DFT results

At the HISS level, body-centered cubic Nb shows a N(E) within ~0.2 eV of E_F of 1.215 states/eV per atom, a Fermi-surface average of v_F of 6.738 10⁵ m/s, a Hill-averaged Young's modulus of 68.89 GPa, a stiffness matrix element C11 of 265.1 GPa, a stiffness matrix element C12 of 151.5 GPa and a stiffness matrix element C44 of 12.21 GPa. Experimentally, Nb (Im-3m) has a Young's modulus of 104.9 GPa (bcc), a C11 of 246 GPa (single crystal, 300 K), a C12 of 132.9 GPa (bcc, 298 K) and a C44 of 28.7 GPa (single crystal, 300 K).

At the LDA level, hexagonal GaW2C [P63/mmc, hexagonal] (fixed Cr2GaC cell) shows a N(E) within ~0.2 eV of E_F of 0.459 states/eV per atom.

According to HSE06, monoclinic BiInSe2 [C2/c, monoclinic] has a N(E) within ~0.2 eV of E_F of 0.156 states/eV per atom.

According to r²SCAN+SOC, Zr3TiC2Sn2 [P3m1] (+1.2% uniaxial strain along [11-20]) has a N(E) within ~0.2 eV of E_F of 0.413 states/eV per atom.

According to SG4, rhombohedral Zn2Hg3Te5 [R-3m, rhombohedral] (remark: doubtful: the k-mesh, or the interpolation on it, may be too coarse) has a N(E) within ~0.2 eV of E_F of 0.527 states/eV per atom.

At the LDA level, CaLiGa3 [I-4m2] (-4.5% uniaxial strain along [100], other dimensions held) shows a N(E) within ~0.2 eV of E_F of 0.339 states/eV per atom, a ΔE vs. the undeformed cell of 11.99 meV per atom and a uniaxial stress (tension positive) of -4.598 GPa.

According to PBEsol, hexagonal AuHf4GeC2 [P-6m2, hexagonal] (ε_biax = -1.5% in the (0001) plane) has a N(E) within ~0.2 eV of E_F of 0.463 states/eV per atom, a ΔE vs. the undeformed cell of 7.426 meV per atom and an average in-plane stress (tensile positive) of -4.995 GPa.

According to r2SCAN, rhombohedral Al5NiCo2 [R-3m, rhombohedral] (at 1.5 GPa) has a N(E) within ~0.2 eV of E_F of 0.662 states/eV per atom, a spin polarization around the Fermi energy of -56.19 % and a maximum local spin moment of 1.626 μB.